Simulation summary

Formula & Symmetry & Case & Functional & Result & observed \\
\hline
AlIn5P5As & #1 & - & PBE+D3(BJ) & electron band mass 0.07 m_e & - \\
zirconium oxide (ZrO2) & #29 & (010) slab, 15.3 Å film & HSE06@PBE & VBM depth below vacuum 8.19 eV & - \\
CuPt-ordered GaP0.5As0.5 & - & - & PBE & computed band gap 0.72 eV & GaP0.5As0.5 (alloy, F-43m): band gap 2.0 eV (300 K) \\
hafnium molybdenum arsenide (HfMoAs4) & #8 & (010) slab, 8.4 Å film & PET-MAD-S 1.6 (machine-learned potential) & E_surf 1.56 J/m² & - \\
ordered RbBr0.5I0.5 & #123 & neutral V_Rb center (next to 4 Br and 2 I), 32-atom cell, from the pure elements & PET-OMat-S (machine-learned potential) & formation enthalpy 2.76 eV & - \\
SiGeCO2 & #20 & - & PBE+D3(BJ) & formation energy from the elements -1.17 eV atom⁻¹ & - \\
CoPtGeSi & P21 & (100) surface, 9.6 Å film & PBE & electron work function 4.62 eV & - \\
rubidium manganese bromide (RbMnBr3) & #194 & (10-10) slab, 6.6 Å film & PBE & E_surf 0.07 J/m² & - \\